Computed values

r2SCAN gives gadolinium zirconium oxide (GdZrO4) (P21/c, monoclinic) a mean atomic volume of 12.9 A^3/atom.
r2SCAN predicts that palladium gold gallium oxide (Pd2AuGaO5) (C2/m, monoclinic) has a mean atomic volume of 12.3 A^3/atom.
r2SCAN predicts that technetium manganese boride (Tc2MnB) (Cmcm, orthorhombic) has a mean atomic volume of 11.8 A^3/atom.
r2SCAN gives rhodium tungsten oxide (Rh2WO6) (P42/mnm, tetragonal) a mean atomic volume of 10.8 A^3/atom.
r2SCAN gives molybdenum nickel phosphide (MoNi4P) (Cmcm, orthorhombic) a mean atomic volume of 11.3 A^3/atom.
r2SCAN+rVV10 gives GeSi2Te5 (C2/m) a mean atomic volume of 34.0 A^3/atom.
r2SCAN gives iron aluminum germanide (Fe2AlGe) (Fm-3m, cubic) a mean atomic volume of 11.8 A^3/atom.
r2SCAN gives nickel palladium telluride (Ni3Pd13Te2) (P4/mmm, tetragonal) a mean atomic volume of 16.0 A^3/atom.
r2SCAN+U predicts that V3BrF7 (P42/mmc) has a mean atomic volume of 15.5 A^3/atom.
r2SCAN predicts that MgFeCo2 intermetallic (R-3m, rhombohedral) has a mean atomic volume of 13.4 A^3/atom.
r2SCAN gives RuSiO4 (Pmma, orthorhombic) a mean atomic volume of 11.3 A^3/atom.
r2SCAN gives nickel iron sulfide (NiFe2S3) (R-3c, rhombohedral) a mean atomic volume of 15.0 A^3/atom.
r2SCAN+rVV10 predicts that ScAs3Se6 (Cm, monoclinic) has a mean atomic volume of 24.4 A^3/atom.
r2SCAN gives Ca2La3Fe2Nb2P2N7 (I4/mmm, tetragonal) a mean atomic volume of 15.7 A^3/atom.
r2SCAN+D4 gives lithium zinc antimonide (LiZn3Sb5) (P-43m, cubic) a mean atomic volume of 27.3 A^3/atom.
r2SCAN+rVV10 predicts that bismuth aluminum oxide (Bi2AlO5) (P21, monoclinic) has a mean atomic volume of 13.0 A^3/atom.
r2SCAN predicts that TaSn intermetallic (Pnma, orthorhombic) has a mean atomic volume of 21.4 A^3/atom.
r2SCAN+rVV10 predicts that Ru3Se5F2 (Pmma, orthorhombic) has a mean atomic volume of 18.7 A^3/atom.
r2SCAN+rVV10 gives CuCdSi3As5 (P1, triclinic) a mean atomic volume of 21.7 A^3/atom.
r2SCAN gives chromium vanadium tungsten sulfide (Cr4VWS12) (Amm2, orthorhombic) a mean atomic volume of 18.3 A^3/atom.
r2SCAN predicts that CaPd2SeO6 (Cmmm, orthorhombic) has a mean atomic volume of 12.0 A^3/atom.
Measurements on Na3P (P63/mmc) find a volume of 23.32 Å³/atom (165 K, diffraction). LAK gives sodium phosphide (Na3P) (Pmmn, orthorhombic) a mean atomic volume of 20.4 A^3/atom.
r2SCAN predicts that lanthanum gallium oxide (LaGaO2) (P21, monoclinic) (spin-restricted) has a mean atomic volume of 17.7 A^3/atom.
r2SCAN+rVV10 gives LaCuSb2O5 (Pc, monoclinic) a mean atomic volume of 15.3 A^3/atom.
r2SCAN+rVV10 gives AuSbO (P21/m) (no spin) a mean atomic volume of 18.4 A^3/atom.
r2SCAN predicts that MnAl2VTeSe4 (Pm, monoclinic) has a mean atomic volume of 24.2 A^3/atom.
r2SCAN+rVV10 gives scandium zirconium sulfide (Sc8Zr3S13) (P-1, triclinic) a mean atomic volume of 18.7 A^3/atom.
r2SCAN+rVV10 predicts that BiPtO4 (Pna21) has a mean atomic volume of 12.3 A^3/atom.
r2SCAN predicts that MnCoGe2 (P21/m) has a mean atomic volume of 15.4 A^3/atom.
r2SCAN+U gives calcium nickel oxide (Ca4NiO5) (P4/nmm, tetragonal) a mean atomic volume of 12.9 A^3/atom.
r2SCAN predicts that VCo intermetallic (Pm-3m, cubic) has a mean atomic volume of 12.1 A^3/atom.
r2SCAN predicts that hafnium molybdenum oxide (HfMo2O5) (C2/c, monoclinic) has a mean atomic volume of 11.3 A^3/atom.